Calculated properties

crystal  symmetry  system  method  remark  result  measured
Al1 Mn3  No. 225  -  WC  not the ground state  net spin moment 0.63 Bohr magnetons per atom  -
Cr1 Cu1 K3 O4  No. 63  -  PBE+U  -  net spin moment 0.44 Bohr magnetons per atom  -
S1 Zn1  No. 156  -  HSE06@PBE  -  computed lowest direct bandgap 3.426 eV  S1 Zn1 (β, F-43m): band gap = 3.6 eV (0 K)
InN  F-43m  -  HSE06  -  computed lowest direct bandgap 0.382 eV  band gap = 0.61 eV (zincblende, direct)
Co7 Ge6 Zr4  No. 229  biaxially strained by +0.8% in the (001) plane  PET-OMat-S (machine-learned potential)  -  atomic volume 14.6 Å^3/atom  -
alpha-PbO$_{2}$  -  +2% biaxial (100) strain at constant perpendicular cell length  PET-OMAD-S+D3(BJ) (machine-learned potential)  without LO-TO splitting  highest phonon wavenumber at q = 0 (without LO–TO splitting) 571 1/cm  unstrained PbO2 (P42/mnm): highest zone-centre phonon = 653 cm⁻¹ (Raman)
Sn3Ge3N8  P-6  +2% uniaxial strain along [1-100], other dimensions held  PBEsol  doubtful  directionally averaged hole effective mass (harmonic mean) 1.639 m_0  -
Al1 Nb1 O6 Pb2  No. 123  -  LDA  -  computed lowest direct bandgap 0.719 eV  -
rhombohedral Sb  -  -  PBEsol  -  min. optical phonon freq. at Γ (imag. as negative) 92.49 1/cm  -
Ge6 N8 Sr1  No. 44  -  PBE  -  computed bandgap 2.98 eV  -
FeCoAgPb  F-43m  at 12 GPa  PBEsol  -  mean magnitude of the group velocity on the Fermi surface 3.861 10⁵ m/s; largest local spin magnetic moment μ$_{spin}$ 2.765 Bohr magnetons  -
ordered Sn$_{0.2}$Si$_{0.8}$C  No. 156  uniaxially strained by +2% along [1$\bar{1}$00]  PBEsol  -  directionally averaged hole effective mass (harmonic mean) 0.597 m_0; strain-induced change in total energy 5.223 meV atom⁻¹; uniaxial stress (tension positive) 7.481 GPa  -
Al1 Sn1 Ti2  No. 194  -  PBEsol  -  DOS near E$_{F}$ (about ±0.2 eV) 0.880 states/eV per atom  -
Ge2 N4 Si1  No. 9  -  PET-OMat-S (machine-learned potential)  -  elastic-constant Debye temperature T$_{D}$ 721.0 K  -
ordered MgSn$_{0.5}$Ge$_{0.5}$O$_{3}$  No. 146  -  rigid-ion Morse (force field)  -  atomic volume 10.7 Å^3/atom  -
La2 S1 Se2  -  two-dimensional (2D) nanosheet  PBE  -  mean NN distance 2.936 Å; z$_{max}$ − z$_{min}$ of the atomic positions 6.346 Å; a 4.416 Å; average distance from the La site to its 6 nearest neighbors 3.010 Å  -
cubic GeTe  No. 225  -  HSE06  doubtful: the step to a band edge, which was taken from another method's bands, may not hold here  computed lowest direct bandgap 0.528 eV  -
Ag1 Nb1 S3  No. 161  uniaxially strained by +1.2% along [1$\bar{1}$00]  HSE06@PBE  -  computed bandgap 0.92 eV  -
ordered InP$_{0.5}$As$_{0.5}$  No. 160  -  GFN1-xTB (tight binding)  -  transverse elastic wave velocity in the polycrystal 1.936 km s⁻¹; elastic-constant Debye temperature T$_{D}$ 215.6 K  -
Al10 Nb1 Ti2 W3  No. 99  biaxially strained by -1.5% in the (110) plane  PET-OMAD-S (machine-learned potential)  -  atomic volume 14.9 Å^3/atom  -
Co1 Fe1  No. 65  -  MS2  -  computed bandgap 0.00 eV  Co1 Fe1 (phase not stated): band gap = 0 eV (metallic, no gap)
Br7 Ga4  No. 166  +1.5% biaxial (0001) strain at constant perpendicular cell length  r²SCAN  -  CBM effective mass 0.63 m_0  -
Sc2YAlO6  R3  -  MACE-MPA-0 (machine-learned potential)  -  elastic modulus C$_{44}$ 77.46 GPa; Poisson's ratio ν$_{H}$ in the Hill approximation 0.301; isotropic aggregate V$_{P}$ 8.003 km s⁻¹; transverse elastic wave velocity in the polycrystal 4.269 km s⁻¹; elastic-constant Debye temperature T$_{D}$ 623.4 K  -
C1 Ge2 Si1  No. 115  biaxially strained by -2% in the (001) plane  revPBE+D3(BJ)  -  computed bandgap 0.00 eV  -